1. alpha-Ag3O4V: revPBE cell parameter a 11.092 Å, lattice parameter b 5.294 Å, length of lattice vector c 10.363 Å, angle between the a and c axes 118.17 deg; vs observed: a = 10.176, b = 4.978, c = 10.214 Å (single crystal, 100 K, single-crystal X-ray diffraction, on the paper's own axes)
2. O7Ti4 [P-1]: MS2 cell parameter a 5.622 Å, lattice parameter b 6.888 Å, length of lattice vector c 7.169 Å, unit cell angle ∠(b, c) 63.55 deg, angle between the a and c axes 70.64 deg, angle between the a and b axes 75.03 deg; vs observed: a = 5.593 Å (X-ray diffraction, on the paper's own axes)
3. tetragonal BiClO, based on the r²SCAN-rVV10 crystal structure: G0W0@r²SCAN calculated smallest direct band-gap energy Eg,dir 4.36 eV; vs observed: smallest direct gap 3.5 eV (298 K, optical absorption)
4. 1T-Se2Ti [P-3m1]: PBE0 calculated band gap Eg 0.65 eV; vs observed: band gap 0.08 eV (1T, normal state (1x1x1), 300 K, ARPES)
5. scheelite-type CaMoO4 [I41/a]: B3LYP electronic part of the relative permittivity (εel) 3.46
6. N2O6Sr [Pa-3]: vdW-DF2 rigidity modulus μ of the isotropic aggregate 11.4 GPa, E_iso 30.8 GPa, polycrystalline Poisson's ratio ν 0.351, elastic stiffness constant C11 43.2 GPa, elastic stiffness constant C12 29.9 GPa, elastic stiffness constant C13 29.9 GPa; vs observed: shear modulus 13.8 GPa (298 K, Hill average of single-crystal elastic constants), Young's modulus 30.9 GPa (293 K, Hill average of single-crystal elastic constants), Poisson's ratio 0.302 (298 K, Hill average of single-crystal elastic constants), C11 42.55 GPa (293 K, ultrasonic), C12 29.21 GPa (cubic, single crystal, 293 K)
7. rhombohedral Sb2Te3: BEEF-vdW elastic stiffness constant C33 5.3 GPa, elastic stiffness constant C44 6.7 GPa, elastic stiffness constant C66 21.2 GPa
8. Magnéli phase O49W18: vdW-DF2 spin moment per W atom 0.00 μB
9. GeMnRu2 [Fm-3m]: MS2 cell parameter a 5.936 Å; vs observed: a = 5.985 Å (powder)
10. γ′-AlNi3 [Pm-3m]: DFT (LDA) formation energy -0.47 eV per atom; vs observed: formation enthalpy -36.6 kcal/mol (L1_2)
11. pyrite-type CoSe2: revTPSS formation energy -0.30 eV per atom; vs observed: formation enthalpy -92.5 kJ/mol (298.15 K, from cell measurements at 343 to 431 K, electrochemical cell)
12. Bi2Mo2O9 [P21/c]: hybrid DFT (HSE06) (remark: of the electrons alone, at long wavelengths) refractive index (RI) 2.12, birefringence δ 0.0322